Calculated properties

We ran r2SCAN on BaIn4P4Sr in P-3m1 and found that its net magnetic moment is 0.00 μB/atom.
When CuNaO2 in C2/m is calculated with r2SCAN, the static dielectric constant is 8.2.
In the lab, Cu2MgSe4Si (Pmn21) shows a volume of 21.98 Å³/atom (293 K, diffraction). We ran r2SCAN on wurtzite-stannite Cu2MgSe4Si and found that its volume is 22.0 Å³/atom.
We ran r2SCAN on brownmillerite Ba2In2O5 and found that its density is 6.33 g/cm³, its energy above competing phases is 1 meV/atom and its cohesive energy is 4.88 eV/atom.
When CuSb2Te4Tl in R3m is calculated with r2SCAN, the density is 6.74 g/cm³, the energy above competing phases is 24 meV/atom and the cohesive energy is 2.67 eV/atom.
We ran PBEsol, from the optical spectrum on Bi2Li3Pd2 in R3m (wavelength: 633, thickness: 10) and found that its plasma energy of the free electrons is 5.91 eV.
We ran PBEsol, from the optical spectrum on Al2Ca2Hg in I4/mmm (wavelength: 532, thickness: 10) and found that its plasma energy of the free electrons is 6.30 eV.
We ran r2SCAN on HNa3O in R3c and found that its formation energy is -0.90 eV/atom.